Computed values

Formula & Symmetry & System & lab value & Functional & Atomic volume [Å^3/atom] \\
\hline
CaLaV2O6 & P21 & - & - & r2SCAN+U & 11.5 \\
GaMoO3 & P-1 & - & - & r2SCAN & 10.5 \\
monoclinic Rb$_{5}$Pd$_{2}$Cl$_{9}$ & C2/m & - & - & r2SCAN & 29.7 \\
SmSI & Pmmn & - & SmSI (R-3m): volume = 32.46 Å³/atom (diffraction) & PBE & 41.0 \\
CeCs2F6 & Fm-3m, No. 225 & - & - & r2SCAN & 23.1 \\
Si2O3(SO4) & Cm & - & - & r2SCAN0 & 14.4 \\
cubic RbKSiF$_{6}$ & F$\bar{4}$3m & - & - & r2SCAN & 15.5 \\
rhombohedral CaCu$_{4}$P$_{2}$ & R$\bar{3}$m & - & - & r2SCAN & 14.7 \\
tetragonal Hf$_{6}$Al$_{2}$O & I4/mmm & - & - & r2SCAN & 18.5 \\
SrPt2Cu3 & P6/mmm & - & - & r2SCAN & 16.9 \\
TiV2H6 & Immm & no spin & - & r2SCAN & 6.4 \\
Mg7PdPb4 & P-43m & - & - & r2SCAN & 25.9 \\
trigonal Tl$_{2}$HgBe$_{2}$F$_{8}$ & P$\bar{3}$ & spin polarization neglected & - & r2SCAN+rVV10 & 16.5 \\
tetragonal CsCu$_{4}$Se$_{3}$ & P4/mmm & - & - & r2SCAN+rVV10 & 20.6 \\
rhombohedral YCrAs$_{2}$ & R$\bar{3}$m & - & - & PBE & 20.1 \\
tetragonal CsSrMn$_{3}$As$_{3}$ & P4/nmm & - & - & r2SCAN+rVV10 & 23.9 \\
tetragonal CsMgCuC$_{4}$ & I$\bar{4}$m2 & - & - & r2SCAN & 20.9 \\
tetragonal CaO$_{2}$ & I4/mmm & - & - & r2SCAN & 12.0 \\
orthorhombic InAlSnCl$_{6}$ & Pna2$_{1}$ & - & - & r2SCAN & 40.9 \\
tetragonal LiCu$_{2}$PS$_{4}$ & I$\bar{4}$ & spin polarization neglected & - & r2SCAN & 17.7 \\
monoclinic SrCu(SeO$_{3}$)$_{2}$ & C2/c & - & volume = 15.26 Å³/atom (diffraction) & r2SCAN & 15.3 \\
monoclinic IrGe & C2/m & - & IrGe (Pnma): volume = 15.37 Å³/atom (diffraction) & r2SCAN & 16.0 \\
rock-salt MnN & Fm-3m & - & - & PBE & 8.9 \\
orthorhombic ReNiB & Pnma & spin polarization neglected & - & r2SCAN & 9.9 \\